Calculated properties

formula & space group & case & functional & remark & result & experiment \\
\hline
V2SSe3 & P3m1 & same cell size and shape as Mo2SSe3 & PBE+D3(BJ) & - & net magnetic moment μ 0.29 μB/atom & - \\
delafossite AgTaN2 & R-3m & - & LDA+U & - & me* 0.33 m₀ & - \\
GeSe2 & P6222 & - & DFT (r2SCAN) & - & ρ_calc 3.678 g/cm³; ⟨dNN⟩ 2.386 Å; unit-cell parameter a 6.941 Å; lattice parameter c 7.484 Å; avg. NN distance at the Se site (2 neighbors) 2.386 Å & GeSe2 (amorphous): density 4.16 g/cm³ (293 K) \\
BeCd2HgTe4 & Pm & - & PET-MAD-S 1.6 (machine-learned potential) & - & lowest Γ-point phonon frequency excluding acoustic modes (imaginary reported as negative) 26.14 cm⁻¹ & - \\
LaAl3C3 & P63/mmc & under 9 GPa & DFT (PBEsol) & - & average DOS within approximately ±0.4 eV of the Fermi level 0.206 states/eV per atom & - \\
trigonal Te & P3121 & - & DFT (PBE) & without LO-TO splitting & highest optical phonon frequency at Γ 130 cm⁻¹ & highest zone-centre phonon 142 cm⁻¹ (Raman) \\
SnSi2O6 & C222 & - & DFT (PBE) & - & theoretical bandgap energy 3.49 eV & - \\
VSe2 & R-3m & - & PBE+D3(BJ) & - & volume 19.2 Å³/atom & - \\
MgZn4S5 & I-4m2 & - & DFT (PBE) & - & reciprocal of the direction-averaged inverse hole effective mass 0.447 m₀ & - \\
Li2MgPb & Fm-3m & same cell size and shape as Li2CdPb & DFT (r2SCAN) & - & average DOS within approximately ±0.2 eV of the Fermi level 0.228 states/eV per atom; average Fermi velocity 8.737 10⁵ m/s & - \\
PbZrO3 & P4mm & same cell size and shape as PbTiO3 & WC & - & theoretical min. direct gap 2.357 eV & - \\
ScZnGaO4 & R3m & - & PW91 & - & theoretical min. direct gap 2.486 eV & - \\
TaNb3C2N2 & Cm & - & DFT (PBE) & doubtful: it includes the strain energy of another functional's geometry & formation energy from the elements -0.73 eV per atom & - \\
Ba4PbSn5O15 & P4/mmm & (001) plane strained biaxially by +2% & PET-OMAD-S (machine-learned potential) & - & volume 14.3 Å³/atom & - \\
Nb2CSi & R-3m & - & DFT (PBE) & - & average DOS within approximately ±0.2 eV of the Fermi level 0.680 states/eV per atom; average Fermi velocity 4.680 10⁵ m/s & - \\
Y2ZrO5 & Cmcm & - & MACE-MPA-0 (machine-learned potential) & without LO-TO splitting & highest optical phonon frequency at Γ 678 cm⁻¹ & - \\
ZnSnO3 & R32 & (0001) plane strained biaxially by +1% & DFT (PBEsol) & - & volume 11.6 Å³/atom & - \\
FePt3 & P4/mmm & +2.25% biaxial strain in the (001) plane, other dimensions held & LAK & - & net magnetic moment μ 0.00 μB/atom & unstrained FePt3 (disordered, Fm-3m): saturation moment per atom 1 μB (disordered by plastic deformation, 24.9 at.% Fe) \\
Ga5P3As2 & R3m & -3% uniaxial strain along [1-100] & vdW-DF2 & - & reciprocal of the direction-averaged inverse hole effective mass 0.130 m₀ & - \\
InSb3Se2Te4 & - & sheet, on the lattice of BiSb3Se2Te4 & DFT (LDA) & doubtful & electron affinity 4.84 eV & - \\
PdNi7 & P2/m & ε_biax = +3% in the (001) plane, all other strains zero & MEAM (force field) & - & elastic strain energy 26.18 meV atom⁻¹; avg. in-plane stress (+ = tension) 11.07 GPa & - \\
ZrSi2 & Fddd & same cell size and shape as TiSi2 & DFT (PBEsol) & - & ⟨dNN⟩ 2.513 Å; avg. NN distance at the Zr site (10 neighbors) 2.663 Å & - \\
CdSnSeTe & P3m1 & same cell size and shape as CdZnSeTe & DFT (PBE) & - & average DOS within approximately ±0.2 eV of the Fermi level 0.166 states/eV per atom; average Fermi velocity 4.601 10⁵ m/s & - \\
wurtzite AlN & P63mc & on the lattice of GaN & GW (G0W0 from PBE) & - & theoretical min. direct gap 4.899 eV & unstrained AlN (wurtzite, P63mc): band gap 6.2 eV (298 K) \\